Simulation summary

## Ge2SSe in Pm
r2SCAN+rVV10 results
E_form: -0.27 eV atom⁻¹

## CuAlCl2Br2 in Cm, +2% strain applied along the [010] axis
PBE+D2 results
theoretical minimum direct band gap: 1.516 eV
expt.: unstrained CuAlCl2Br2 (alloy, P-42c): optical gap 4.39 eV (diffuse reflectance onset)